Zr4WSi5 in R-3m, at 6 GPa by DFT-PBEsol => N(E) within ~0.2 eV of EF 0.391 states/eV per atom
ZrTiO4 in I-4m2, +0.8% biaxial strain in the (001) plane by DFT-PBE (remark: without LO-TO splitting) => highest-frequency Γ mode without LO–TO splitting 618 cm^-1; vs observed: unstrained ZrTiO4 (zirconium titanate, Zr/Ti disordered, Pbcn): highest zone-centre phonon 790 cm⁻¹ (powder, Raman spectroscopy)
InAl2Sb2As in P3m1, at 6 GPa by DFT-PBEsol => electron band mass 0.08 m_0
GeAs2S2Te2 in Imm2, at 1 GPa by DFT-r2SCAN => maximum first-shell bond length around germanium 2.227 Å, relative change in volume ΔV/V0 -2.488 %
ZrCoBi in F-43m, +1.5% biaxial strain in the (110) plane by DFT-PBE => cell volume per atom 20.4 Å^3/atom
GeSi4C4Sn in R3m, +1.6% biaxial strain in the (0001) plane by revPBE+D3(BJ) => N(E) within ~0.2 eV of EF 0.108 states/eV per atom, mean biaxial stress (tension positive) 4.860 GPa
LiGa3 in Pm-3m by BLYP => N(E) within ~0.2 eV of EF 0.431 states/eV per atom, G_Hill 8.21 GPa, isotropic Young's modulus in the Voigt–Reuss–Hill (VRH) scheme 22.58 GPa, c11 44.80 GPa, c12 22.69 GPa, c44 6.72 GPa
CuFeCl4 in Cmmm by revPBE => N(E) within ~0.2 eV of EF 0.672 states/eV per atom, spin polarisation near the Fermi level -2.35 %, maximum local spin moment 3.692 μB
HfCo3B2 in R-3m by DFT-PBE => lattice parameter a 8.350 Å, unit cell dimension c 9.040 Å; vs observed: a = 8.382, c = 9.114 Å (polycrystal, powder XRD)
AgCd in Pm-3m by DFT-r2SCAN => c44 52.74 GPa, Poisson's ratio (Hill) 0.392
Mg6SiSnGe in Imm2 by PET-OMat-S (machine-learned potential) => cell volume per atom 23.2 Å^3/atom
Hg5Se2Te3 in C2, -1.5% biaxial strain in the (001) plane by DFT (LDA) => E(ε) − E(0) 2.042 meV per atom, mean biaxial stress (tension positive) -0.740 GPa
Ag3Cu3Bi2 in Pmm2, +3% biaxial strain in the (001) plane by DFT-PBE => cell volume per atom 19.3 Å^3/atom
WMo3S4Te4 in Pm, +3% biaxial strain in the (001) plane, other dimensions held by MS2 => direction-averaged hole mass mh (harmonic mean) 0.982 m_0
stannite Cu2HgSiTe4 by DFT-r2SCAN => computed band gap 0.29 eV
Hf3ZrSe8 in P-1 by r2SCAN+D3(BJ) => calculated density 6.911 g/cm^3, average nearest-neighbour interatomic distance 2.663 Å, lattice parameter a 7.519 Å, unit-cell parameter b 9.727 Å, unit cell dimension c 9.731 Å